Calculated properties

A (100) film of V3Ga2 (about 10 Å thick, with Al for the outermost Ga) was studied in DFT-PBEsol, where its WF equals 4.34 eV.
Within MS0, P at the B position (P$_{B}$) in LaRu$_{2}$In$_{2}$B in P4/mmm (1 of 4 replaced) is found to have a density of states N(E) averaged over approximately E$_{F}$ ± 0.4 eV of 0.436 states/eV per atom.
Na2GaI3 in Immm was studied in DFT (r2SCAN), where its lattice constant a equals 4.602 Å, its cell length b equals 6.518 Å and its lattice parameter c equals 13.86 Å.
Nb at the Si position (Nb$_{Si}$) in Mn5Si3-type Y$_{5}$Si$_{3}$ (1 of 12 replaced) was studied in PET-OMAD-S (machine-learned potential), where its energy of substitution equals 3.36 eV.
AgPb$_{2}$ClBr$_{4}$(100) in C2/m (film thickness 11.9 Å) was studied in DFT-PBEsol, where its mean nearest-neighbour distance equals 2.757 Å, its geometric slab thickness excluding atomic radii equals 11.76 Å and its minimum atomic pair distance r$_{min}$ equals 2.540 Å.
Within HISS+SOC, Sc$_{3}$Pd$_{2}$Zn$_{3}$(10$\bar{1}$0) in P$\bar{6}$2m (film thickness 11.9 Å) is found to have a WF of 3.44 eV.
Within DFT-PBEsol, neutral interstitial oxygen (O_i) in F6NaRhSr in No. 149 (supercell size: 27 atoms) is found to have a theoretical HOMO-LUMO gap of 0.059 eV.
Neutral O at an interstitial site (O$_{i}$) in Y$_{7}$Rh$_{3}$ in P6$_{3}$mc (supercell of 40 atoms) was studied in DFT-PBEsol, where its density of states N(E) averaged over approximately E$_{F}$ ± 0.4 eV equals 1.014 states/eV per atom.
Within hybrid DFT (HSE06), MnN in I4/mmm is found to have a largest single-site spin moment (m$_{max}$) of 3.735 Bohr magnetons. When MnN (theta-MnN, tetragonally distorted NaCl type, I4/mmm) is measured, the ordered moment is 3.3 μB (for Mn, 300 K, neutron powder diffraction).
Within DFT-PBEsol, Co$_{2}$Ag$_{2}$Cu(11$\bar{2}$0) in R3m (film thickness 4.0 Å) is found to have a surface energy of 1.56 J/m2.
Mg3HgSe4 in P-43m was studied in DFT-PBEsol, where its hole effective mass m$_{h}$* harmonically averaged over directions equals 0.351 m₀, its isotropic shear modulus μ (Hill approximation) equals 14.67 GPa, its Hill-averaged Young's modulus equals 39.97 GPa, its c$_{11}$ equals 59.47 GPa, its c$_{12}$ equals 42.98 GPa and its c$_{44}$ equals 21.56 GPa.
Within r2SCAN+SOC, a neutral Pd vacancy (V$_{Pd}$) (next to 7 Au, 1 In and 4 Pd) in Pd$_{6}$Au$_{5}$In in Immm (36-atom cell, μ$_{i}$ = μ$_{i}$(pure element)) (remark: doubtful: it includes the strain energy of another functional's geometry) is found to have a defect formation energy of 1.06 eV.